{"formula": "monoclinic CdSn3O4", "sg": "#8", "xc": "GW (G0W0@PBE)", "calculated band-gap energy [eV]": 1.19}
{"formula": "orthorhombic IrCu", "sg": "#65", "xc": "LAK", "calculated band-gap energy [eV]": 0.00}
{"formula": "SiGe", "sg": "Pmma", "expt.": "Si0.5Ge0.5 (alloy, amorphous): optical gap 1.45 eV (film, hydrogenated a-Si,Ge:H, about 50 at.% Ge, glow discharge, Tauc plot)", "xc": "r2SCAN", "calculated band-gap energy [eV]": 0.59}
{"formula": "tetragonal YNbO4", "sg": "#115", "expt.": "YNbO4 (C2/c): band gap 4.1 eV", "xc": "GW (G0W0@PBE)", "calculated band-gap energy [eV]": 2.89}
{"formula": "monoclinic Na2AgBi3S6", "sg": "#12", "case": "biaxially strained by +1% in the (001) plane", "xc": "HSE06", "remark": "doubtful: the step to a band edge, which was taken from another method's bands, may not hold here", "calculated band-gap energy [eV]": 1.59}
{"formula": "tetragonal HgZn2PSb", "sg": "#99", "xc": "PBE+D3(BJ)", "calculated band-gap energy [eV]": 0.00}
{"formula": "stishovite (SiO2)", "sg": "#136", "expt.": "optical gap 8.75 eV (single crystal, 290 K, optical absorption threshold)", "xc": "HSE06", "calculated band-gap energy [eV]": 7.30}
{"formula": "rock-salt CaS", "sg": "#225", "expt.": "band gap 4.41 eV", "xc": "LDA", "calculated band-gap energy [eV]": 2.08}
{"formula": "orthorhombic Ta2O5", "sg": "#59", "expt.": "Ta2O5 (phase not stated): band gap 4.0 eV (n-type)", "xc": "PBE", "calculated band-gap energy [eV]": 2.29}
{"formula": "vacancy-ordered double perovskite Cs2TeCl6", "sg": "Fm-3m", "case": "+2% biaxial strain in the (001) plane", "expt.": "unstrained Cs2TeCl6 (Fm-3m): optical gap 2.51 eV (powder, optical absorption edge)", "xc": "HSE06@PBE", "calculated band-gap energy [eV]": 3.45}
{"formula": "B3 BeTe", "expt.": "band gap 2.8 eV (indirect)", "xc": "WC", "calculated band-gap energy [eV]": 1.86}
{"formula": "trigonal In3AlSb4", "sg": "#156", "xc": "PBE", "remark": "doubtful: so small a gap may close between the k-points", "calculated band-gap energy [eV]": 0.05}
{"formula": "hexagonal Ga2SeS", "sg": "#186", "case": "biaxially strained by +0.75% in the (0001) plane", "xc": "HSE06@PBE", "calculated band-gap energy [eV]": 1.81}
{"formula": "orthorhombic AlB3N4", "sg": "#44", "case": "under an applied pressure of 1.5 GPa", "xc": "GFN1-xTB (tight binding)", "calculated band-gap energy [eV]": 0.92}
{"formula": "monoclinic YScAl2N4", "sg": "#10", "case": "biaxially strained by -1.5% in the (001) plane", "xc": "GW (G0W0@PBE)", "calculated band-gap energy [eV]": 1.39}
{"formula": "vacancy-ordered double perovskite Cs2SnI6", "case": "+2% strain applied along the [001] axis", "xc": "PBE+D3(BJ)", "calculated band-gap energy [eV]": 0.00}
{"formula": "monoclinic SbNb2AsO10", "sg": "#6", "case": "biaxially strained by +2.4% in the (001) plane", "xc": "r2SCAN", "calculated band-gap energy [eV]": 0.00}
{"formula": "monoclinic YScSi2O7", "sg": "#5", "case": "fixed YLuSi2O7 cell", "xc": "rSCAN", "calculated band-gap energy [eV]": 5.06}
{"formula": "rhombohedral Bi2Se3", "case": "biaxially strained by -0.8% in the (0001) plane", "expt.": "unstrained Bi2Se3 (tetradymite, R-3m): band gap 0.27 eV (298 K)", "xc": "HSE06@PBE", "calculated band-gap energy [eV]": 0.55}
{"formula": "hexagonal ZrSiC2", "sg": "#186", "xc": "HSE06@PBE", "calculated band-gap energy [eV]": 1.60}
{"formula": "monoclinic PbSnS2", "sg": "#8", "case": "biaxially strained by -3% in the (010) plane", "expt.": "unstrained PbSnS2 (Pnma): optical gap 1.05 eV", "xc": "PBE", "calculated band-gap energy [eV]": 0.00}
{"formula": "monoclinic Cd4ZnTe5", "sg": "#8", "case": "(001) plane strained biaxially by -1.5%, remaining dimensions unchanged", "expt.": "Cd0.8Zn0.2Te (alloy, F-43m): optical gap 1.57 eV (300 K, transmission cut-on energy, optical transmission)", "xc": "PBE", "calculated band-gap energy [eV]": 0.91}
{"formula": "orthorhombic TaSbO5", "sg": "#38", "xc": "HSE06@PBE", "calculated band-gap energy [eV]": 2.71}
{"formula": "monoclinic Ge3Si3N8", "sg": "#5", "case": "biaxially strained by +2% in the (010) plane", "xc": "PBE0@PBE", "calculated band-gap energy [eV]": 4.97}
{"formula": "pyrite-type HAlO2", "xc": "HSE06@PBE", "calculated band-gap energy [eV]": 7.41}
{"formula": "HfSn2", "sg": "P6222", "case": "+1.2% biaxial strain in the (0001) plane", "xc": "r2SCAN", "calculated band-gap energy [eV]": 0.00}
{"formula": "monoclinic Ti6C5", "sg": "#12", "xc": "rSCAN", "calculated band-gap energy [eV]": 0.00}
{"formula": "monoclinic Y2TaNbO8", "sg": "#3", "case": "under an applied pressure of 12 GPa", "xc": "PBE", "calculated band-gap energy [eV]": 3.65}
{"formula": "rhombohedral FePt2Ni4", "sg": "#166", "xc": "LDA", "calculated band-gap energy [eV]": 0.00}
{"formula": "HfVO4", "sg": "P-421m", "case": "+2% biaxial strain in the (001) plane", "xc": "PBE", "calculated band-gap energy [eV]": 0.00}
{"formula": "orthorhombic Zr2SiPb", "sg": "#31", "case": "fixed Zr2SiGe cell", "xc": "PBE", "calculated band-gap energy [eV]": 0.00}
{"formula": "tetragonal HfOS", "sg": "#115", "xc": "HSE06@PBE", "calculated band-gap energy [eV]": 3.11}